Computed values

La2Te2S (space group R-3m) (under biaxial strain of -1.5% in the (0001) plane) was studied in HSE06+D3, where its calculated minimum direct band gap equals 1.778 eV, its m_h* (harmonic average over directions) equals 0.554 m_e, its strain energy equals 3.514 meV per atom and its average in-plane normal stress (+ tensile, − compressive) equals -1.019 GPa.
In the lab, unstrained SnPtMn (cubic half-Heusler, F-43m) shows an ordered moment of 3.52 μB (for Mn, 2 K, powder neutron diffraction). SnPtMn (space group F-43m) (lattice fixed to that of UPtSn) was studied in HSE06, where its density of states within about 0.2 eV of the Fermi energy equals 0.484 states/eV per atom, its spin polarisation of the electronic states near the Fermi level equals -15.18 % and its largest local magnetic moment (spin contribution) equals 4.588 Bohr magnetons.
AgCo4Ni3 (space group P3m1) was studied in AM05, where its density of states within about 0.2 eV of the Fermi energy equals 1.071 states/eV per atom, its spin polarisation of the electronic states near the Fermi level equals -67.39 % and its largest local magnetic moment (spin contribution) equals 1.646 Bohr magnetons.
Within DD-RSH-CAM, oxygen (space group Cmme) is found to have a calculated energy gap of 1.84 eV.
Within r²SCAN, V4PbC2As (space group P-6m2) is found to have an elastic stiffness constant C33 of 276.5 GPa, an elastic stiffness constant C44 of 86.31 GPa, a ν_H of 0.276, an isotropic aggregate V_P of 5.880 km/s, a polycrystalline transverse sound velocity of 3.271 km/s and a Debye temperature from elastic constants of 462.0 K.
AuCoBa2N (space group P4/mmm) was studied in MACE-MPA-0 (machine-learned potential), where its V/N equals 24.6 Å^3/atom.
Experimentally, C10H8I2N2Pt (C2/c) at ambient pressure has a volume of 13.24 Å³/atom (295 K, diffraction). C10H8I2N2Pt (space group C2/c) (at 1 GPa) was studied in r2SCAN+D3(BJ), where its V/N equals 12.0 Å^3/atom.
Within r²SCAN, Al2Bi3ScO9 (space group C2/m) (remark: doubtful: it includes the strain energy of another functional's geometry) is found to have a formation energy per atom of -2.27 eV/atom.
Within LDA, AlNi2Co (space group P4/mmm) (lattice fixed to that of CoNi2Ga) is found to have a density of states within about 0.2 eV of the Fermi energy of 1.122 states/eV per atom, a mean Fermi speed of 2.169 10⁵ m/s, a spin polarisation of the electronic states near the Fermi level of -46.50 %, a largest local magnetic moment (spin contribution) of 0.997 Bohr magnetons, a spin-orbit-induced magnetic anisotropy energy (positive for an easy axis) of 0.096 meV per atom and a magnetocrystalline anisotropy energy density (positive for an easy axis) of 1.441 MJ/m³.
Within r²SCAN, In3Pd4 (space group I4/mmm) is found to have a density of states within about 0.2 eV of the Fermi energy of 0.388 states/eV per atom.
Within vdW-DF-cx, Sn3Si5C6Ge2 (space group P3m1) (under biaxial strain of -0.8% in the (0001) plane) is found to have a density of states within about 0.4 eV of the Fermi energy of 0.152 states/eV per atom.
Ga2Ba3O6 (space group I4/mmm) (at a pressure of 10 GPa) was studied in r²SCAN, where its calculated minimum direct band gap equals 2.200 eV.
BiPd2 (space group Cmc2_1) (lattice fixed to that of Pd2Sb) was studied in PBEsol, where its compression modulus equals 188 GPa.
MnNF (space group Pmn2_1) (at a pressure of 8 GPa) was studied in PBEsol+U, where its largest local magnetic moment (spin contribution) equals 2.786 Bohr magnetons.
titanium trisulphide (space group P2_1/m) (strained +3% in shear between [010] and [001]) was studied in LDA, where its strain energy equals 1.356 meV per atom and its stress in shear equals 0.836 GPa.
Al3InP2As2 (space group R3m) was studied in PBEsol0, where its calculated energy gap equals 2.57 eV.
UIn (space group P4/mmm) was studied in optB88-vdW (remark: doubtful: it includes the strain energy of another functional's geometry), where its formation energy per atom equals 0.16 eV/atom.
FeMn2Si2 (space group Immm) was studied in r²SCAN, where its V/N equals 12.6 Å^3/atom.
Within r²SCAN, Ti8NiZn3 (space group P4/mmm) is found to have a V/N of 15.7 Å^3/atom.
Within HSE06, NiCoGeSi3 (space group R3m) (remark: without LO-TO splitting) is found to have a highest phonon wavenumber at q = 0 (without LO–TO splitting) of 387 cm⁻¹.
Within HSE06, Pb2Hg3Rb2S8 (space group P-1) is found to have a V/N of 31.4 Å^3/atom.
CdBa2SeO6 (space group Fm-3m) was studied in PET-OMat-S (machine-learned potential), where its isotropic aggregate V_P equals 5.328 km/s, its polycrystalline transverse sound velocity equals 2.933 km/s and its Debye temperature from elastic constants equals 401.1 K.
Within vdW-DF-cx, GaIn4N4As (space group I-4m2) (remark: doubtful: it includes the strain energy of another functional's geometry) is found to have a formation energy per atom of -0.14 eV/atom.
LaH2I (space group R-3m) was studied in HSE06+D3(BJ) (remark: doubtful: it includes the strain energy of another functional's geometry), where its formation energy per atom equals -1.24 eV/atom.